According to SevenNet-0 (machine-learned potential), Ba6GeSnO2 in P4/mmm has a B_0 of 38 GPa.
According to MACE-MPA-0 (machine-learned potential), FeSn2 in P4/mmm has a B_0 of 52 GPa.
According to PET-OMAD-S (machine-learned potential), HfZr2TaN4 in P3m1, no. 156 has a B_0 of 252 GPa.
According to PET-OMat-S (machine-learned potential), Co2PtNi5 in P4/mmm, no. 123 has a B_0 of 185 GPa.
At the PBEsol level, CoGe in Pm-3m, no. 221 shows a B_0 of 176 GPa.
According to SevenNet-0 (machine-learned potential), ordered Ta0.5Nb0.5Co3 in P4/mmm, no. 123 has a B_0 of 225 GPa.
At the PBE level, ZrNbN2 in P4/mmm shows a B_0 of 276 GPa.
At the LDA level, YHg in R-3m, no. 166 shows a B_0 of 71 GPa.
According to PBEsol, ordered Ge0.2Si0.8C in I-4m2, no. 119 (constrained to the PbSi4C5 lattice) has a B_0 of 147 GPa.
At the PBE level, YAl4N5 in I4/m, no. 87 shows a B_0 of 207 GPa.
According to MACE-MPA-0 (machine-learned potential), tetragonal PdS has a B_0 of 114 GPa.
According to PBE, Sn2PbSi in R3m, no. 160 has a B_0 of 38 GPa.
At the PET-OMat-S (machine-learned potential) level, Hf6AlSiC4 in P-6m2 shows a B_0 of 168 GPa.
According to rVV10, 2H-CdI2 in P-3m1 has a B_0 of 21 GPa. In the lab, it shows a bulk modulus of 18.04 GPa (CdI2 type, 298 K, isothermal, Hill average of single-crystal elastic constants, Brillouin scattering).
At the SevenNet-0 (machine-learned potential) level, hexagonal MgB2 shows a B_0 of 144 GPa. In experiments on it, the bulk modulus is 155 GPa (hexagonal MgB2 (AlB2 type), powder, 300 K, synchrotron x-ray diffraction in diamond anvil cell).
At the MACE-MPA-0 (machine-learned potential) level, CdSc2S4 in Ama2, no. 40 shows a B_0 of 59 GPa.
According to PET-OMat-S (machine-learned potential), Ba2MnMoSe6 in I4/m, no. 87 (remark: not the ground state) has a B_0 of 44 GPa.
At the MACE-MPA-0 (machine-learned potential) level, BaH2 in Pnma, no. 62 shows a B_0 of 36 GPa.
At the LDA level, NiAs2 in C2/c, no. 15 shows a B_0 of 99 GPa.
According to PBEsol, MgTeO4 in Cmcm, no. 63 has a B_0 of 56 GPa.
At the GFN1-xTB (tight binding) level, Ti2NbVN4 in C2/m shows a B_0 of 240 GPa.
According to PET-OMat-S (machine-learned potential), Hf3Ti2Ge3 in P63/mcm has a B_0 of 131 GPa.
According to PBE+D3(BJ), ordered ZrSe0.5Te1.5 in P3m1, no. 156 has a B_0 of 35 GPa.
At the PBE level, rock-salt YSe in Fm-3m, no. 225 shows a B_0 of 79 GPa. Experiment gives it a bulk modulus of 82 GPa (powder, high-pressure energy-dispersive XRD).